First-principles data

Calculations on Sr4RhSn11O16 in P1 with DFT-HSE06 yield a computed minimum direct energy gap of 1.79 eV.

Calculations on the Se(Bi) defect in Bi2Ba4O in I4mm with a hydrogen-like model (on r2SCAN+rVV10's band mass) (remark: a hydrogen-like estimate) yield a depth of the defect donor level from the conduction band edge (HSE06 hybrid functional) of 0.01 eV and a deepest defect level from the nearest band edge (HSE06) of 0.01 eV.

Calculations on the (100) surface plane of CeN in Fm-3m with DFT-r2SCAN yield a work function φ of 1.5 eV.

With r2SCANh, we obtain for Ta8Zn7CdO28 in C2 a magnetic moment of 0.0 Bohr magnetons per atom.

With DFT-r2SCAN, we obtain for B32 GaLi an elastic shear modulus of 44 GPa and an elastic modulus of 103 GPa.

Calculations on InMg2CuS4 in I-42m with DFT-HSE06 yield a computed E_gap of 2.4 eV.

Calculations on the H(i) defect in TbSeBr in Pmmn with the study of a defect (r2SCAN+rVV10, against HSE06's band edges) yield a defect formation energy at mid-gap under the most favorable growth conditions of 1.73 eV.

With RPBE, we obtain for MoWZr in Imma (remark: +1.56 eV and +1.56 eV on other faces) a RPBE adsorption energy of H relative to that of N of 1.289 eV.

With HSEsol, we obtain for LiAg7Mg16Al8Te32 in I-42m an average volume per atom of 31 Å³/atom.

Calculations on CuCsSe4 in P212121 with DFT-r2SCAN yield an average volume per atom of 30 Å³/atom.

Calculations on Zn3MgO4 in Pmn21 with DFT-HSE06 yield a HSE06 Fermi surface complexity factor for electrons of 1, a HSE06 electron effective mass along the lightest direction of 0.29 m₀, a HSE06 electron effective mass along the heaviest direction of 0.30 m₀, an assured Nv*K* for electrons (HSE06) of 1, an assured electron DOS mass mde calculated with the HSE06 hybrid functional of 0.29 m₀ and a min[E_CB2(k) − E_CB1(k)] for k near the CBM (HSE06, up to 5 eV) of 4.33 eV.

Calculations on La4BaO6 in Cmcm with DFT-r2SCAN yield a magnetic moment of 0.0 Bohr magnetons per atom.

With DFT-HSE06, we obtain for Ti3La4O8S4 in C2 a computed minimum direct energy gap of 2.31 eV, a density ρ of 5.21 g/cm³ and a formation energy ΔEcp relative to the most competing phases of 8 meV atom⁻¹.

Calculations on the (210) surface of YZrRu2 in P4/mmm with DFT-r2SCAN yield a work function φ of 3.5 eV.

Calculations on Ca2Ti3O8 in C2/m with DFT-HSE06 yield a magnetic moment of 0.0 Bohr magnetons per atom.

Calculations on Mn2Co3Si in Cmmm with DFT-r2SCAN yield an rms electron velocity at the Fermi level of 3.03 10⁵ m/s, a plasma energy along the a direction of 3.21 eV, a plasma energy along the b direction of 2.66 eV and an unscreened plasma frequency along c of 2.85 eV.

With r2SCAN+rVV10, we obtain for BiTeO4 in Cc a density ρ of 8.05 g/cm³, a formation energy ΔEcp relative to the most competing phases of -13 meV atom⁻¹ and a cohesive energy of 4.04 eV/atom.

With DFT-HSE06, we obtain for PbGe3S4 in Pm a computed E_gap of 1.4 eV.

Calculations on CuTi2N in Cmcm with DFT-r2SCAN yield an average volume per atom of 12 Å³/atom.

With r2SCAN+rVV10, we obtain for Y3GaC3 in Pmma a B0 of 91 GPa.

Calculations on Ga3Cu2Sr3 in C2/m with DFT-r2SCAN yield a magnetic moment of 0.0 Bohr magnetons per atom.

With DFT-r2SCAN, we obtain for the (001) surface plane of CoFe6Si in P4/mmm a surface formation energy of 2.3 J m⁻².

With DFT-HSE06, we obtain for CdHgTe2 in P-4m2 a computed minimum direct energy gap of 0.72 eV.

Measurements on CdYCsSe3 (Cmcm) find an optical gap of 2.54 eV (for light along the 11.1 Å axis, at an unstated temperature, by optical absorption, on a single crystal). Calculations on CdYCsSe3 in Cmcm with DFT-HSE06 yield a computed minimum direct energy gap of 3.14 eV and a computed band gap in the presence of spin-orbit coupling of 3.02 eV.